cubic PbHfO3 in Pm-3m, started as Pm-3m by SevenNet-l3i5 (machine-learned potential) => volume 14.4 Å^3/atom; vs observed: PbHfO3 (Pbam): volume 14.12 Å³/atom (diffraction)
In4PBi3 in Amm2, +1% uniaxial strain along [010], other dimensions held by PBE => mean density of states in a window of roughly ±0.2 eV centred on EF 0.442 states/eV per atom
zabuyelite (lithium carbonate) in C2/c, -1.5% biaxial strain in the (100) plane by HSE06@PBE => calculated lowest direct bandgap 7.410 eV; vs observed: unstrained Li2CO3 (C2/c): optical gap 7.5 eV (roughly, between 7.1 and 7.6 eV by the onset's assumed shape, at 295 K, by reflection electron energy loss spectroscopy)
sodium bismuth sulfide (NaBiS2) in R-3m, +2% uniaxial strain along [11-20] by r2SCAN => total energy per atom referenced to zero strain 2.287 meV atom⁻¹, uniaxial normal stress (compression negative) 1.529 GPa
WCdZn2O6 in Imm2 by HSE06@PBE => calculated band-gap energy 2.97 eV
1T-platinum diselenide, +2% uniaxial strain along [0001] by rev-vdW-DF2 => lowest optical phonon frequency at Γ (imaginary shown as negative) 164.0 cm-1
MoCuBa2Se6 in I4/m by LDA => spin polarization P close to the Fermi level 73.65 %, largest on-site spin moment 0.941 μ_B
ZrSc2PbO6 in R32 by HSE03 => calculated band-gap energy 3.27 eV
ordered Sn0.25Si0.75O2 in Fmm2 by PBE => volume 20.3 Å^3/atom
Cu3Au-type Zn3Mn, on the lattice of TiZn3 by PBEsol => mean density of states in a window of roughly ±0.2 eV centred on EF 0.599 states/eV per atom, average electron speed at the Fermi level 5.146 10⁵ m/s, spin polarization P close to the Fermi level -37.82 %, polycrystalline shear modulus in the Voigt-Reuss-Hill approximation 35.95 GPa, VRH Young's modulus 90.45 GPa, c11 87.66 GPa
VCaSrO4 in I4mm, -2.4% uniaxial strain along [001], other dimensions held by PBEsol => magnetic moment per atom 0.10 μ_B/atom
CdZnSeS in Pmm2, -3% biaxial strain in the (001) plane, other dimensions held by GW (G0W0 from PBE) => calculated band-gap energy 1.80 eV; vs observed: Cd0.5Zn0.5S0.5Se0.5 (wurtzite, P63mc): band gap 2.45 eV (film, 300 K, optical transmission)
PbSi5C5Sn in Pm by MS2 => mean density of states in a window of roughly ±0.4 eV centred on EF 0.177 states/eV per atom
SrSnZr2O6 in Pmm2 by PBE => volume 14.8 Å^3/atom
carbon (C) in Fd-3m, -3% biaxial strain in the (001) plane by MACE-MPA-0 (machine-learned potential) => volume 5.5 Å^3/atom; vs observed: unstrained C (Fd-3m): volume 5.67 Å³/atom (323 K, diffraction)
lead titanate (PbTiO3) in I4/mcm by PBE0 => calculated band-gap energy 3.64 eV
SrHfC4 in C2/m by PET-OMat-S (machine-learned potential) => polycrystalline shear modulus in the Voigt-Reuss-Hill approximation 42.81 GPa, VRH Young's modulus 113.0 GPa
Zn2NI in P3m1 by vdW-DF-cx (remark: without LO-TO splitting) => ω_max(Γ) 578 cm-1
PdNb2Te6, sheet, +1.5% biaxial strain in its plane by rev-vdW-DF2 => mean density of states in a window of roughly ±0.2 eV centred on EF 0.305 states/eV per atom, total energy per atom referenced to zero strain 3.504 meV atom⁻¹, average in-plane stress σ2D (+ tensile, − compressive) 0.914 N/m
WNi2Sb in Fm-3m by r2SCAN (remark: doubtful: it includes the strain energy of another functional's geometry) => formation energy 0.43 eV/atom
AuCu2 in P-3m1, -3% uniaxial strain along [0001], other dimensions held by revPBE (remark: doubtful) => total energy per atom referenced to zero strain 8.264 meV atom⁻¹
PtFeNi2 in R3m by PBE => mean density of states in a window of roughly ±0.2 eV centred on EF 1.206 states/eV per atom, average electron speed at the Fermi level 2.807 10⁵ m/s, spin polarization P close to the Fermi level -68.17 %, largest on-site spin moment 2.785 μ_B
rhombohedral BaTiO3 in R3m, -1% biaxial strain in the (0001) plane by HSE06 => calculated band-gap energy 3.94 eV; vs observed: unstrained BaTiO3 (perovskite, P4mm): band gap 3.3 eV (approximate)
Ta2SrLi2S7 in I4/mmm, at 8 GPa by r²SCAN+SOC (remark: doubtful: the average over energy may be far from the value at the Fermi level itself, and can even change the other way) => mean density of states in a window of roughly ±0.4 eV centred on EF 0.117 states/eV per atom
TiGeO4 in F-43m, at 4.5 GPa by WC => volume 21.7 Å^3/atom
KMnHf2F11 in P-1 by PBE+U => volume 15.8 Å^3/atom
RuNbO4 in Cmmm, +4.5% shear strain between [100] and [001] by MACE-MPA-0 (machine-learned potential) => total energy per atom referenced to zero strain 5.332 meV atom⁻¹, τ_shear 3.251 GPa
NbZrCl6 in Fm-3m by PBE => volume 29.8 Å^3/atom
rock-salt zinc oxide, +2% biaxial strain in the (111) plane by LDA => total energy per atom referenced to zero strain 7.595 meV atom⁻¹, mean in-plane stress σ∥ (positive = tensile) 6.349 GPa
bayerite H3AlO3 in P2_1/c, -2% biaxial strain in the (100) plane by PBE+D3(BJ) => electron effective mass 0.43 m_e
θ-alumina in C2/m by PBE => volume 9.6 Å^3/atom; vs observed: volume 9.37 Å³/atom (diffraction)
AlB2N3 in Amm2, at 1 GPa by PBE+D3(BJ) => distance from N to its farthest first-shell neighbor 1.651 Å, relative volume variation -3.227 %